DFT results

Formula, Space group, System, Method, Remark, Result, expt.
hexagonal Laves phase TiFe2, -, -1.5% biaxial strain in the (0001) plane, PBEsol, -, "density of states within about 0.4 eV of the Fermi level 1.272 states/eV per atom; spin polarisation near the Fermi level -6.65 %; largest spin moment on one atom 0.872 μB; energy relative to the unstrained cell 6.980 meV/atom; mean in-plane stress, positive in tension -6.173 GPa", "TiFe2 (P63/mmc): ordered moment 1.4 μB (for Fe, the largest, on the 6h site, at 4 K)"
Ge5 Hf1 N8, R-3m, -, PET-OMat-S+D3(BJ) (machine-learned potential), -, lowest optical phonon at the zone centre (negative if imaginary) 86.20 cm⁻¹, -
In4PAs3, R3m, at 4 GPa, PBEsol, -, change in volume -5.858 %, -
N2 Nb1 Ti1, Fd-3m, -, r²SCAN, doubtful: it includes the strain energy of another functional's geometry, energy relative to the P4/mmm order -28.26 meV/atom, -
vacancy-ordered double perovskite Cs2TeCl6, -, -1.5% uniaxial strain along [110], LDA, doubtful, hole mass (harmonic mean over directions) 1.520 m_e, -
MgCdZnS3, P3m1, "+2.4% biaxial strain in the (0001) plane, other dimensions held", PBE, -, theoretical smallest direct gap 1.523 eV, -
Co1 Ni3 Si8, Pmmm, "+1.5% biaxial strain in the (001) plane, other dimensions held", vdW-DF2, doubtful, density of states within about 0.4 eV of the Fermi level 0.212 states/eV per atom, -
BiSbSe4, Cmcm, -, PET-OMat-S (machine-learned potential), -, volume 36.9 Å³/atom, -
PbSrTi2O6, P4mm, -1.5% uniaxial strain along [110], PET-OMAD-S+D3(BJ) (machine-learned potential), -, volume 11.7 Å³/atom, -
Sb1 Sn1 Te4 Y1, -, 2D sheet, PBEsol, -, hole mass (harmonic mean over directions) 0.214 m_e, -
CdHg2S3, Cm, -, PET-OMAD-S (machine-learned potential), -, formation energy -0.33 eV/atom, -
As1 In3 P1 Sb1, Imm2, +1.5% biaxial strain in the (100) plane, PBE, -, longest distance from Sb to its first shell of neighbours 2.844 Å; strain normal to the (100) plane -0.947 %, -
Fe2 O5 Sr2, Cc, -, PBE+U, -, formation energy -2.42 eV/atom, Fe2 O5 Sr2 (Ima2): formation enthalpy -509.6 kcal/mol (298 K)
La1 Mg2 Nb1 O6, Fm-3m, -, optB88-vdW, doubtful: the gap is so narrow that the bands may be inverted, mean electron effective mass 0.20 m_e, -
Mo1 W7, P-4m2, +1% uniaxial strain along [110], EAM (force field), -, volume 16.7 Å³/atom, -
Au1 Pt1, R-3m, -, r²SCAN, -, volume 16.3 Å³/atom, -